## NbRu6Si4W (space group I4/mmm), uniaxial [001] strain of -1%
PBEsol results
remark: without LO-TO splitting
highest zone-center phonon frequency: 423 cm-1

## AgLaO3 (space group Ama2)
r2SCAN results
remark: without LO-TO splitting
highest zone-center phonon frequency: 617 cm-1

## Mg2Zn6S5Se3 (space group P3m1)
r2SCAN results
remark: without LO-TO splitting
highest zone-center phonon frequency: 375 cm-1

## ordered Hf1.5Zr0.5Mo3Cr (space group R3m)
r2SCAN results
remark: without LO-TO splitting
highest zone-center phonon frequency: 335 cm-1

## ClCsHRb (space group R3m), biaxially strained by +0.8% in the (0001) plane
HSE06 results
remark: without LO-TO splitting
highest zone-center phonon frequency: 535 cm-1

## AsMn2 (space group P4/nmm), uniaxial [100] strain of +2%
PBEsol results
remark: without LO-TO splitting
highest zone-center phonon frequency: 333 cm-1

## Sb2V (space group I4/mcm), -3% biaxial strain in (110), no Poisson relaxation
HISS results
remark: without LO-TO splitting
highest zone-center phonon frequency: 310 cm-1

## tetragonal Si2Y, uniaxial [100] strain of -3%
PBEsol results
remark: without LO-TO splitting
highest zone-center phonon frequency: 451 cm-1

## SnGeTe3 (space group R-3)
r2SCAN+rVV10 results
remark: without LO-TO splitting
highest zone-center phonon frequency: 191 cm-1

## BiCl6InK2 (space group R3), [11-20]–[0001] shear strain: +1.12%
r2SCAN results
remark: without LO-TO splitting
highest zone-center phonon frequency: 242 cm-1

## CoB (space group Pnma)
HISS results
remark: without LO-TO splitting
highest zone-center phonon frequency: 743 cm-1

## GeO2 (space group P-3m1)
rev-vdW-DF2 results
remark: without LO-TO splitting
highest zone-center phonon frequency: 590 cm-1
lab value: GeO2 (rutile-type, P42/mnm): highest zone-centre phonon = 873 cm⁻¹ (300 K, micro-Raman spectroscopy)

## BrC2KN2 (space group C2/m)
PBEsol results
remark: without LO-TO splitting
highest zone-center phonon frequency: 2140 cm-1

## PbCdSn2Se4 (space group Pmmm), +2.25% shear strain between [100] and [010]
N12 results
remark: without LO-TO splitting
highest zone-center phonon frequency: 140 cm-1

## IrW3 (space group Pm-3n)
SevenNet-0 (machine-learned potential) results
remark: without LO-TO splitting
highest zone-center phonon frequency: 237 cm-1

## Nb8Au (space group I4/mmm)
r2SCAN results
remark: without LO-TO splitting
highest zone-center phonon frequency: 236 cm-1

## As2CdK4 (space group R-3m)
PBEsol results
remark: without LO-TO splitting
highest zone-center phonon frequency: 257 cm-1

## N2SeZr2 (space group P63/mmc), biaxially strained by +0.5% in the (0001) plane
PET-OMAD-S+D3(BJ) (machine-learned potential) results
remark: without LO-TO splitting
highest zone-center phonon frequency: 633 cm-1

## Pb3S4Sn (space group C2/m)
r2SCAN results
remark: without LO-TO splitting
highest zone-center phonon frequency: 234 cm-1

## ordered Cs0.5K0.5NaS (space group P4mm)
PBEsol results
remark: without LO-TO splitting
highest zone-center phonon frequency: 229 cm-1

## MoSi5Sn6 (space group P3m1)
r2SCAN results
remark: without LO-TO splitting
highest zone-center phonon frequency: 344 cm-1

## HfZrCu2 (space group P4mm)
PBEsol results
remark: without LO-TO splitting
highest zone-center phonon frequency: 206 cm-1

## TlPS3 (space group Immm)
PBEsol results
remark: without LO-TO splitting
highest zone-center phonon frequency: 629 cm-1

## Ag3Bi6Ni2Pt (space group R-3)
r2SCAN results
remark: without LO-TO splitting
highest zone-center phonon frequency: 159 cm-1

## F4Nb (space group I4/mmm)
r2SCAN+rVV10 results
remark: without LO-TO splitting
highest zone-center phonon frequency: 629 cm-1

## Ba2LaTaO6 (space group C2/m)
r2SCAN+D3(BJ) results
remark: without LO-TO splitting
highest zone-center phonon frequency: 791 cm-1

## N6Zn (space group P21/c), biaxially strained by +1.5% in the (100) plane
r2SCAN+D3(BJ) results
remark: doubtful: the differences between the cells may be largely numerical noise or rounding; without LO-TO splitting
highest zone-center phonon frequency: 2279 cm-1

## Sc2GaN3 (space group Immm)
PBEsol results
remark: without LO-TO splitting
highest zone-center phonon frequency: 595 cm-1

## As2CsMg4P (space group P4/mmm), biaxially strained by +2% in the (100) plane
vdW-DF3-opt1 results
remark: without LO-TO splitting
highest zone-center phonon frequency: 314 cm-1

## ordered In0.5Al0.5BP2 (space group Pmm2)
r2SCAN results
remark: without LO-TO splitting
highest zone-center phonon frequency: 657 cm-1

## BiYZr (space group P4/nmm)
HSE06 results
remark: without LO-TO splitting
highest zone-center phonon frequency: 225 cm-1

## Ge2MoNi2Pd (space group P4mm), uniaxial [001] strain of -1%
r2SCAN results
remark: without LO-TO splitting
highest zone-center phonon frequency: 284 cm-1